Calculated properties

We ran GGA-PBEsol on AgInHfS3 [#63] and found that its calculated E_g^dir is 0.854 eV. We ran HSE06 on the (001) surface plane of InRhO3 perovskite (10.5 Å thick) and found that its calculated E_g^dir is 2.237 eV. We ran HSE06+D3(BJ) on ordered W0.6Mo0.4SSe [#8] (remark: doubtful: the k-points may have missed a band edge, or a crossing of bands) and found that its calculated E_g^dir is 2.099 eV. Measurements on Ba2CaWO6 (I4/m) find an optical gap of 3.6 eV (at room temperature, from the onset of optical absorption). When Ba2CaWO6 [#225] is calculated with r²SCAN, the calculated E_g^dir is 3.316 eV. We ran HSE06 on a two-dimensional structure of TlCdF2Br [#99] (1-layer slab) and found that its calculated E_g^dir is 1.565 eV. When ordered Sr0.2Ca0.8S [#12] is calculated with mTASK, the calculated E_g^dir is 4.824 eV. When the (010) surface plane of ordered Ga0.2Al0.8As0.4Sb0.6 [#8] (4.2 Å thick) is calculated with HSE06, the calculated E_g^dir is 2.174 eV. When a (11-20) film of MgHfAs2 (about 8 Å thick (on the ordered crystal's own axes), with P for the outermost As) is calculated with HSE06, the calculated E_g^dir is 0.606 eV. We ran GGA-PBEsol on the (010) surface of Cd2HgTe3 [Cc] (13.8 Å film) and found that its calculated E_g^dir is 0.862 eV. In experiments on Cd0.5Zn0.5S0.5Se0.5 (wurtzite, P63mc), the band gap is 2.43 eV (film, 300 K, optical transmission). When ordered Cd0.5Zn0.5S0.5Se0.5 [#31] is calculated with HSE06, the calculated E_g^dir is 2.212 eV. Experiment gives Cd0.75Hg0.25Te (alloy, F-43m) an optical gap of 1.15 eV (film, electrodeposited as x = 0.72, annealed at 300 C with Hg loss, optical absorption). We ran HSE06 on the (11-20) surface of Cd3HgTe4 [P3m1] (4.6 Å film) and found that its calculated E_g^dir is 2.794 eV. We ran HSE12+SOC on the (11-20) surface of Na2ThF6 [P-31m] (11.3 Å film) and found that its calculated E_g^dir is 8.748 eV. We ran HSE06 on the (110) surface plane of half-Heusler ThRhSb (11.7 Å thick) and found that its calculated E_g^dir is 0.575 eV. When LiCaBi [Pnma] is calculated with HSE12s, the calculated E_g^dir is 1.048 eV. We ran HSE06 on the (110) surface of NaPbIrH6 [F-43m] (10.4 Å film) and found that its calculated E_g^dir is 2.984 eV. When the (11-20) surface plane of RbScHgBr6 [#149] (3.5 Å thick) is calculated with GGA-PBEsol, the calculated E_g^dir is 2.992 eV.